r²SCAN+rVV10 predicts that triclinic MgSO3·5H2O in P1, no. 1 (nonmagnetic calculation) has a calculated least direct gap of 5.58 eV. hybrid DFT (HSE06) gives Li3ScCl6 in C2 a calculated least direct gap of 5.52 eV. hybrid DFT (HSE06) gives triclinic KSbSe3 in P-1, no. 2 a calculated least direct gap of 1.58 eV. hybrid DFT (HSE06) gives La2CCl2 in P-3m1 a calculated least direct gap of 1.13 eV. hybrid DFT (HSE06) gives monoclinic LuYO3 in Cm, no. 8 a calculated least direct gap of 5.69 eV. hybrid DFT (HSE06) predicts that cubic MoSBr in F-43m, no. 216 has a calculated least direct gap of 1.84 eV. DFT (PBE) predicts that tetragonal Fe2CrO6 in I4_122, no. 98 has a calculated least direct gap of 0.59 eV. HSEsol gives cubic Cs3Sb in Fm-3m, no. 225 a calculated least direct gap of 1.69 eV, a density of 4.67 g/cm³ and an energy above competing phases of 9 meV/atom. In the lab, Cs3Sb (Fm-3m) shows a density of 4.4 g/cm³ (cubic). In the lab, Cs3Sb (alloy, Fd-3m) shows a band gap of 1.6 eV (300 K). hybrid DFT (HSE06) predicts that K2SiO3 in Cmcm has a calculated least direct gap of 5.57 eV, a density of 2.55 g/cm³ and an energy above competing phases of 12 meV/atom. In experiments on K2SiO3 (orthorhombic), the density is 2.417 g/cm³. hybrid DFT (HSE06) predicts that spinel-like LiCoO2 has a calculated least direct gap of 4.36 eV. hybrid DFT (HSE06) predicts that tetragonal ThP2S6 in P4_2/m, no. 84 has a calculated least direct gap of 3.65 eV and a calculated band gap with spin-orbit coupling of 3.49 eV. hybrid DFT (HSE06) predicts that trigonal NaTaCl6 in P312, no. 149 has a calculated least direct gap of 4.11 eV. hybrid DFT (HSE06) predicts that tetragonal LiNdTiO4 in P4/nmm, no. 129 (remark: 4f levels left out) has a calculated least direct gap of 4.18 eV. hybrid DFT (HSE06) predicts that orthorhombic NaCuO2 in Cmcm, no. 63 has a calculated least direct gap of 2.88 eV. hybrid DFT (HSE06) gives tetragonal Tl2MgZnF6 in P4/mmm, no. 123 a calculated least direct gap of 5.06 eV. hybrid DFT (HSE06) gives trigonal CuAlP2Se6 in P31c, no. 159 a calculated least direct gap of 2.26 eV. hybrid DFT (HSE06) gives tetragonal CaTiO3 perovskite a calculated least direct gap of 3.86 eV. Experimentally, CaTiO3 (orthorhombic perovskite, Pnma) has a smallest direct gap of 3.5 eV (Gamma-Gamma, approximate). hybrid DFT (HSE06) gives monoclinic LuAc2ScO6 in C2/m, no. 12 a calculated least direct gap of 4.05 eV, a density of 8.80 g/cm³ and an energy above competing phases of 138 meV/atom. hybrid DFT (HSE06) gives EuO in Fm-3m a calculated least direct gap of 0.35 eV and a density of 8.30 g/cm³. Experiment gives it an optical gap of 1.11 eV (rock-salt, 300 K) and a density of 8.25 g/cm³ (halite, calculated from molar volume). hybrid DFT (HSE06) gives Li3NbO4 in P-3m1 a calculated least direct gap of 6.72 eV. hybrid DFT (HSE06) predicts that spinel MgSc2S4 has a calculated least direct gap of 2.63 eV. As measured, MgSc2S4 (Fd-3m) has a band gap of 3.0 eV (powder, 300 K, optical). hybrid DFT (HSE06) predicts that full-Heusler Ba2AuSb has a calculated least direct gap of 1.34 eV and a calculated band gap with spin-orbit coupling of 0.90 eV. hybrid DFT (HSE06) predicts that cubic RaBaHf2O6 in Fm-3m, no. 225 has a calculated least direct gap of 5.19 eV. hybrid DFT (HSE06) predicts that hexagonal CsBeSF in P-6m2, no. 187 has a calculated least direct gap of 4.08 eV, a density of 3.05 g/cm³ and an energy above competing phases of 67 meV/atom. hybrid DFT (HSE06) gives cubic Cs3AlCl6 in Fm-3m, no. 225 a calculated least direct gap of 6.16 eV. hybrid DFT (HSE06) gives RbPF6 in R-3 a calculated least direct gap of 10.02 eV. hybrid DFT (HSE06) gives Ge9As2Te9 in Cm a calculated least direct gap of 0.36 eV. hybrid DFT (HSE06) predicts that tetragonal SrSO4 in I4_1/a, no. 88 has a calculated least direct gap of 8.12 eV, a density of 3.94 g/cm³ and an energy above competing phases of 47 meV/atom. Measurements on SrSO4 (celestite, Pnma) find a density of 3.9 g/cm³ (given as specific gravity). DFT (PBE) predicts that gamma-GeSi2N4 has a calculated least direct gap of 3.07 eV. r²SCAN+U predicts that tetragonal CoV2O6 in I4/mmm, no. 139 has a calculated least direct gap of 2.45 eV. hybrid DFT (HSE06) predicts that orthorhombic Cs2AuCl4 in Cmmm, no. 65 has a calculated least direct gap of 0.99 eV. hybrid DFT (HSE06) gives tetragonal CsN5 in I4cm, no. 108 a calculated least direct gap of 7.39 eV, a density of 3.01 g/cm³ and an energy above competing phases of 91 meV/atom.